{"compound": "CoSi2N2S2", "space_group": "C2/m", "system": "at 2 GPa", "method": "rev-vdW-DF2", "total magnetic moment per atom [μB/atom]": 0.1}
{"compound": "CoCa2O3", "space_group": "No. 164", "method": "optB88-vdW", "total magnetic moment per atom [μB/atom]": 0.5}
{"compound": "Heusler Co2MnGa", "space_group": "Fm-3m", "system": "-1% biaxial strain in the (111) plane", "method": "TPSS", "total magnetic moment per atom [μB/atom]": 1.0, "experimental value": "unstrained Co2MnGa (L21, Fm-3m): saturation moment per atom 1.01 μB (spontaneous magnetisation at 4.2 or 5 K)"}
{"compound": "CoZn3N", "space_group": "No. 123", "system": "+2% [001] uniaxial strain, lateral dimensions fixed", "method": "PBEsol", "total magnetic moment per atom [μB/atom]": 0.1}
{"compound": "CrAg2O2", "space_group": "No. 164", "method": "HSE06", "total magnetic moment per atom [μB/atom]": 0.6}
{"compound": "GaNiFeMn", "space_group": "No. 216", "method": "HSE06", "total magnetic moment per atom [μB/atom]": 1.9, "experimental value": "saturation moment per atom 0.8625 μB (5 K, SQUID magnetometry)"}
{"compound": "FeRh2In", "space_group": "P4/mmm", "system": "at 9 GPa", "method": "r2SCAN", "total magnetic moment per atom [μB/atom]": 1.2}
{"compound": "Mn2RhIn", "space_group": "F-43m", "method": "mBEEF", "remark": "not the ground state", "total magnetic moment per atom [μB/atom]": 2.1}
{"compound": "AlNi2Pd", "space_group": "No. 123", "system": "uniaxial [001] strain of -1.5%", "method": "PBEsol", "total magnetic moment per atom [μB/atom]": 0.2}
{"compound": "ordered Ni5Sn0.5Ge0.5", "space_group": "No. 12", "method": "HSE06", "remark": "doubtful: it relaxed to a cell whose proportions differ from the given one's by over 8%", "total magnetic moment per atom [μB/atom]": 0.5}
{"compound": "Rb2RuClBr5", "space_group": "I4mm", "system": "on the lattice of Cs2RuClBr5", "method": "vdW-DF2", "total magnetic moment per atom [μB/atom]": 0.2}
{"compound": "NiNa2O2", "space_group": "No. 166", "system": "at the lattice parameters of Ag2NiO2", "method": "rev-vdW-DF2", "total magnetic moment per atom [μB/atom]": 0.2}
{"compound": "MnKCsF2Cl4", "space_group": "No. 119", "method": "WC", "total magnetic moment per atom [μB/atom]": 0.3}
{"compound": "Fe2GdSi2", "space_group": "No. 139", "method": "PBEsol+SOC", "total magnetic moment per atom [μB/atom]": 1.4}
{"compound": "Ni2Co2Ru", "space_group": "No. 166", "system": "-0.8% (0001) biaxial strain", "method": "r2SCAN", "total magnetic moment per atom [μB/atom]": 1.0}
{"compound": "V2CuO4", "space_group": "No. 227", "method": "PBEsol+SOC", "remark": "not the ground state", "total magnetic moment per atom [μB/atom]": 0.4}
{"compound": "CoCsS2", "space_group": "No. 71", "method": "PBEsol", "total magnetic moment per atom [μB/atom]": 0.1}
{"compound": "Pd2Ni3Co", "space_group": "No. 156", "system": "at the lattice parameters of CoNi3Cu2", "method": "HSE06", "total magnetic moment per atom [μB/atom]": 0.8}
{"compound": "NbV2Au9", "space_group": "P-3m1", "method": "HSEsol", "total magnetic moment per atom [μB/atom]": 0.8}
{"compound": "Fe4RuTa", "space_group": "No. 216", "method": "AM05", "total magnetic moment per atom [μB/atom]": 1.0}
{"compound": "PdNi2Ga", "space_group": "P4/mmm", "method": "r²SCAN+rVV10", "total magnetic moment per atom [μB/atom]": 0.2}
{"compound": "nickel thiogallate (NiGa2S4)", "space_group": "No. 12", "method": "r²SCAN+rVV10", "total magnetic moment per atom [μB/atom]": 0.0}
{"compound": "YCoSi", "space_group": "P4/nmm", "method": "mBEEF", "total magnetic moment per atom [μB/atom]": 0.0}
{"compound": "Mn2La2O3S2", "space_group": "No. 139", "method": "optB86b-vdW", "total magnetic moment per atom [μB/atom]": 0.0}
{"compound": "Co7Mn", "space_group": "No. 225", "method": "r2SCAN", "total magnetic moment per atom [μB/atom]": 2.0}
{"compound": "RuNa2Br6", "space_group": "No. 148", "method": "rVV10", "total magnetic moment per atom [μB/atom]": 0.2}
{"compound": "NiCo4", "space_group": "No. 71", "method": "LDA", "total magnetic moment per atom [μB/atom]": 1.4}
{"compound": "Cu3BaO4", "space_group": "No. 65", "system": "+4.5% [001] uniaxial strain, lateral dimensions fixed", "method": "PBEsol", "remark": "doubtful: two programs disagree under PBEsol", "total magnetic moment per atom [μB/atom]": 0.1}
{"compound": "cubic FeBaO3", "system": "pressure: 3 GPa", "method": "sX-LDA", "total magnetic moment per atom [μB/atom]": 0.8, "experimental value": "FeBaO3 (cubic perovskite, Pm-3m) at ambient pressure: saturation moment per atom 0.7 μB (powder, in a saturating field, magnetisation)"}
{"compound": "perovskite strontium ferrate(IV)", "system": "+3% biaxial strain parallel to (110), zero out-of-plane strain", "method": "PBEsol", "total magnetic moment per atom [μB/atom]": 0.7, "experimental value": "unstrained SrFeO3 (Pm-3m): saturation moment per atom 0.7 μB (in a saturating field, 4 K, pulsed-field magnetization along [111])"}
{"compound": "MnLaSbO6", "space_group": "No. 149", "system": "-1% (10-10) biaxial strain", "method": "optB86b-vdW+U", "total magnetic moment per atom [μB/atom]": 0.3}
{"compound": "Ru4NiPd3Si4", "space_group": "I-42m", "method": "HSE12", "total magnetic moment per atom [μB/atom]": 0.6}